Simulation summary

[r2SCAN] Mn2RhZn in I4/mmm: ρ = 8.18 g/cc, crystal binding energy relative to isolated atoms = 3.67 eV per atom, total density of states (TDOS) at EF = 0.316 per eV per atom
[r²SCAN+rVV10] Na5AuSb2 in Pmma: magnetization M = 0.00 μB per atom
[r2SCAN] CaB2O4 in C2: ρ = 3.30 g/cc, energy above the convex hull of competing phases = 54 meV per atom, crystal binding energy relative to isolated atoms = 6.57 eV per atom [observed: CaB2O4 (calciborite, Pccn): density = 2.88 g/cm³ (directly measured, natural mineral)]
[HSE06] CsRhO2 in P63/mmc: theoretical energy gap = 2.81 eV
[HSEsol] ThSe2 in Pnma: atomic volume = 24.8 Å3/atom [observed: volume = 25.41 Å³/atom (diffraction)]
[r²SCAN+rVV10] CsRbCl2 in P4/mmm: theoretical minimum direct band gap = 5.91 eV
[r2SCAN] Eu2Ir9B6 in P6/mmm: B0 = 242 GPa
[r²SCAN+U] P2-NaCoO2 in P63/mmc: hydrogenic donor binding energy = 349.70 meV, orbit radius of a donor electron in the hydrogenic model = 2.8 angstrom, static dielectric constant for point-charge screening = 7.8
[PBE] CaSnGeF6 in Pmn21: ρ = 2.95 g/cc, energy above the convex hull of competing phases = 11 meV per atom, crystal binding energy relative to isolated atoms = 4.51 eV per atom
[r2SCAN] VBeB4 in Pmma: atomic volume = 7.8 Å3/atom
[G0W0 from r²SCAN] Cs2HgSnPo4 in I-42m, start: r²SCAN: minimum direct G0W0 band gap (r2SCAN starting point) = 1.59 eV, smallest vertical gap minus band gap by single-shot GW on r2SCAN orbitals = 0.45 eV
[r²SCAN0] NaMgCl3 in R-3: theoretical minimum direct band gap = 8.03 eV, ρ = 2.26 g/cc, energy above the convex hull of competing phases = 6 meV per atom